DFT results

VRhSb [F4̄3m, #216], pressurized to 7.5 GPa by HSE06 (remark: doubtful: the cells may be in different spin or electronic states, so their differences needn't come from the stated change; without LO-TO splitting) → top zone-centre optical mode 219 cm-1
PdAl₄Si [P4/mmm, #123] by HSE06 (remark: doubtful; without LO-TO splitting) → top zone-centre optical mode 350 cm-1
ZrRuRh₂B [P4/mmm, #123] by PBEsol (remark: without LO-TO splitting) → top zone-centre optical mode 620 cm-1
CaOBr [C2/m, #12] by LDA (remark: without LO-TO splitting) → top zone-centre optical mode 898 cm-1
Cu2ZrSe3 [C2/m] by r²SCAN (remark: without LO-TO splitting) → top zone-centre optical mode 272 cm-1
RbNaCd₂P₂ [P4mm, #99] by PBEsol (remark: without LO-TO splitting) → top zone-centre optical mode 257 cm-1
Li₆YLuBi₄ [C2/m, #12] by r²SCAN (remark: without LO-TO splitting) → top zone-centre optical mode 387 cm-1
Al2C3N6 [R-3c] by SevenNet-l3i5 (machine-learned potential) (remark: without LO-TO splitting) → top zone-centre optical mode 2394 cm-1
As₂O₂S [C2/c, #15] by PBEsol (remark: without LO-TO splitting) → top zone-centre optical mode 649 cm-1
BFCl₂ [Cmcm, #63] by r2SCAN+D3(BJ) (remark: without LO-TO splitting) → top zone-centre optical mode 1280 cm-1
C₃Si₂ [I4₁/amd, #141] by MACE-MPA-0 (machine-learned potential) (remark: without LO-TO splitting) → top zone-centre optical mode 780 cm-1
ZnSbS₃ [C2/m, #12] by r2SCAN+D3(BJ) (remark: without LO-TO splitting) → top zone-centre optical mode 349 cm-1
Na2AcYS4 [P2/m], at 1.5 GPa by PBEsol (remark: without LO-TO splitting) → top zone-centre optical mode 277 cm-1
Pb₃Hf₂O₇ [I4/mmm, #139], at the lattice parameters of Ba₃Hf₂O₇ by PBEsol (remark: without LO-TO splitting) → top zone-centre optical mode 625 cm-1
MgZrZn [P4/nmm, #129], (001) plane strained biaxially by +3.6% by HSE12s (remark: without LO-TO splitting) → top zone-centre optical mode 252 cm-1
Sn₄S₅ [I4/m, #87], (110) plane strained biaxially by +1.2% by PET-OMAD-S (machine-learned potential) (remark: without LO-TO splitting) → top zone-centre optical mode 207 cm-1
iron diantimonide [I4/mcm, #140], at the lattice parameters of FeBi₂ by PET-OMat-S (machine-learned potential) (remark: without LO-TO splitting) → top zone-centre optical mode 85 cm-1 [experimental value: FeSb2 (Pnnm): highest zone-centre phonon 277 cm⁻¹ (at 5 K, by infrared reflectance, on a single crystal)]
Fe6SnGe [P4/mmm], on the lattice of Fe6AlGe by PBEsol (remark: without LO-TO splitting) → top zone-centre optical mode 311 cm-1
Si₅Ge₃Sn₂ [R3m, #160], pressurized to 2 GPa by PBEsol (remark: without LO-TO splitting) → top zone-centre optical mode 479 cm-1
Mo2Ti3Mn [R-3m] by SevenNet-l3i5 (machine-learned potential) (remark: without LO-TO splitting) → top zone-centre optical mode 392 cm-1
Ta₂Mo₃ [Fmmm, #69] by HSEsol (remark: without LO-TO splitting) → top zone-centre optical mode 265 cm-1
Li₄Cu [I4/mmm, #139] by r²SCAN (remark: without LO-TO splitting) → top zone-centre optical mode 350 cm-1
Sc₂PdAg [P4/mmm, #123] by PET-OMAD-S (machine-learned potential) (remark: without LO-TO splitting) → top zone-centre optical mode 242 cm-1
CsInO2 [R3m] by PET-OMAD-S+D3(BJ) (machine-learned potential) (remark: without LO-TO splitting) → top zone-centre optical mode 457 cm-1